Simulation summary

According to r2SCAN+rVV10, a (100) slab of D023 hafnium trialuminide (space group I4/mmm, no. 139) (10.0 Å film) has a DOS near E_F (about ±0.2 eV) of 0.373 states/eV per atom.
At the PET-OMAD-S (machine-learned potential) level, ScSiGeNbTe8 (space group Cm, no. 8) shows a polycrystalline transverse sound velocity of 1.713 km/s and a Debye temperature Θ_D from the average sound velocity of 188.1 K.
At the PBE+D3 level, a sheet of In2SeS (remark: doubtful) shows an ionization energy of 6.3 eV.
According to r2SCAN, a sheet of GeBi2Te4 (space group R3m) (2 layers) (remark: doubtful: so small a gap may close between the k-points) has a calculated VBM–CBM gap of 0.1 eV. When bulk GeBi2Te4 (R-3m) is measured, the band gap is 0.23 eV.
At the PBEsol level, ordered AlP0.2As0.8 (space group I-4m2, no. 119) shows an ε(0) of 11.
According to LDA, a (010) slab of PbSiGe2 (space group Cm, no. 8) (6.3 Å film) (remark: doubtful: it includes the strain energy of another functional's geometry) has a surface energy per unit area of 0.8 J/m2.
According to PBE, the neutral V_Se defect (site 3 of 4) in a sheet of BiSb3Se4Te2 (20-atom cell) has an ionization energy of 5.0 eV.
At the PBE level, Sc3InGa2Al2O12 (space group R3, no. 146) shows a theoretical density of 4.940 g/cm³, a mean NN distance of 1.960 Å, an a of 5.194 Å, a lattice constant c of 27.41 Å, an average bond length from In to its 6 closest atoms of 2.203 Å and an average bond length from Sc to its 6 closest atoms of 2.138 Å.
At the PBE level, the neutral Ge_i defect in trigermanium tetranitride (space group I-43d, no. 220) (28-atom cell, Ge-rich) shows a defect formation energy of 7.8 eV.
According to PBEsol, Ag2GeS3 (space group Cmc2_1, no. 36) has a calculated VBM–CBM gap of 0.4 eV. As measured, it has a band gap of 2.04 eV (powder, UV-vis diffuse reflectance).
According to PBE+D3, a 2D slab of lead(IV) fluoride (space group I4/mmm, no. 139) (2 layers) has an ionization energy of 10.6 eV.
At the r2SCAN level, a (010) slab of ZrPtSi2 (space group Pmc2_1, no. 26) (20.8 Å film) shows a DOS near E_F (about ±0.2 eV) of 0.549 states/eV per atom.